- Ti2CN in #166: r²SCAN bulk modulus B 281 GPa, shear modulus 208 GPa, Young's modulus E 501 GPa [observed: Ti2CN (alloy, Fm-3m): Young's modulus 430 GPa (sound velocity)]
- CaNbN2 in #166: r²SCAN bulk modulus B 206 GPa, shear modulus 147 GPa, Young's modulus E 357 GPa
- Tl2MgF4 in #139: r²SCAN bulk modulus B 44 GPa, shear modulus 10 GPa, Young's modulus E 27 GPa
- LaCrF6 in #148: r2SCAN+U bulk modulus B 91 GPa, shear modulus 46 GPa, Young's modulus E 117 GPa
- Li2CuAl in F-43m: r²SCAN bulk modulus B 58 GPa, shear modulus 37 GPa, Young's modulus E 91 GPa
- RbPaO3 in #221: r²SCAN bulk modulus B 143 GPa, shear modulus 71 GPa, Young's modulus E 183 GPa
- CsOs3O9 in #191: r²SCAN bulk modulus B 202 GPa, shear modulus 111 GPa, Young's modulus E 282 GPa
- zircon-type LuPO4 in #141: r²SCAN bulk modulus B 162 GPa, shear modulus 76 GPa, Young's modulus E 196 GPa [observed: bulk modulus 169.3 GPa (Hill average of elastic constants measured by Brillouin scattering), shear modulus 73.3 GPa (Hill average of elastic constants measured by Brillouin scattering), Young's modulus 192.1 GPa (Hill average of elastic constants measured by Brillouin scattering)]
- AgBe2InTe4 in #82: r²SCAN bulk modulus B 50 GPa, shear modulus 25 GPa, Young's modulus E 64 GPa
- Rh2H3 in P-4m2: PBEsol bulk modulus B 210 GPa, shear modulus 10 GPa, Young's modulus E 30 GPa
- layered LiCrO2 in #166: r2SCAN+U bulk modulus B 138 GPa, shear modulus 87 GPa, Young's modulus E 216 GPa [observed: bulk modulus 161 GPa]
- Tl2CdThSe4 in #10: r²SCAN bulk modulus B 40 GPa, shear modulus 18 GPa, Young's modulus E 46 GPa
- YRuB2 in Pnma: r²SCAN bulk modulus B 191 GPa, shear modulus 115 GPa, Young's modulus E 288 GPa
- Co2NiBe2B in #63: r²SCAN bulk modulus B 247 GPa, shear modulus 153 GPa, Young's modulus E 380 GPa
- Bi2NbO4(AsO4) in I-4: r²SCAN bulk modulus B 139 GPa, shear modulus 30 GPa, Young's modulus E 84 GPa
- Li2S in #129: r²SCAN bulk modulus B 40 GPa, shear modulus 22 GPa, Young's modulus E 56 GPa [observed: Li2S (Fm-3m): bulk modulus 41 GPa]
- YbCl2 in #58: r2SCAN+rVV10 bulk modulus B 30 GPa, shear modulus 14 GPa, Young's modulus E 37 GPa
- ZrAuAl in #216: r²SCAN bulk modulus B 128 GPa, shear modulus 60 GPa, Young's modulus E 156 GPa
- LiCaN in Pnma: r²SCAN bulk modulus B 75 GPa, shear modulus 43 GPa, Young's modulus E 109 GPa
- Y4NiCu3Si4 in P-6m2: r²SCAN bulk modulus B 104 GPa, shear modulus 61 GPa, Young's modulus E 153 GPa
- LuGaF6 in R-3: r²SCAN bulk modulus B 14 GPa, shear modulus 27 GPa, Young's modulus E 49 GPa
- Li3WO3N in R3m: r²SCAN bulk modulus B 65 GPa, shear modulus 39 GPa, Young's modulus E 98 GPa
- KAl2Ge in #129: r²SCAN bulk modulus B 29 GPa, shear modulus 10 GPa, Young's modulus E 26 GPa
- TiNb8C8 in #162: r²SCAN bulk modulus B 270 GPa, shear modulus 181 GPa, Young's modulus E 443 GPa